Simulation summary

Task: estimate the MACE-MPA-0 (machine-learned potential) result for trigonal N3 Nb2 Ta1 [P$\bar{3}$m1, no. 164].
Answer: volume 11.1 Å³ per atom

Task: estimate the TPSS result for tetragonal Co1 Fe1 Mn1 Pt1 [P4mm, no. 99].
Answer: volume 12.9 Å³ per atom

Task: estimate the GGA-PBEsol result for tetragonal Ca1 Mg1 Se8 Te2 [I$\bar{4}$, no. 82].
Answer: volume 25.6 Å³ per atom

Q: What does PET-OMat-S (machine-learned potential) give for Pb4SiGe3 [Pm]?
A: The volume is 32.3 Å³ per atom.

Q: What does DFT-LDA give for bcc indium metal?
A: The volume is 24.9 Å³ per atom.
As measured, In (I4/mmm) has a volume of 26.14 Å³/atom (diffraction).

Q: What does PET-MAD-S 1.6+D3(BJ) (machine-learned potential) give for trigonal As5 In6 Sb1 [P3m1, no. 156] (-3% [0001] uniaxial strain)?
A: The volume is 28.5 Å³ per atom.

Task: estimate the DFT-LDA result for AlNbO4 [P-4m2].
Answer: volume 9.6 Å³ per atom

Task: estimate the GGA-PBEsol result for TiMo3N4 [P2/m].
Answer: volume 9.7 Å³ per atom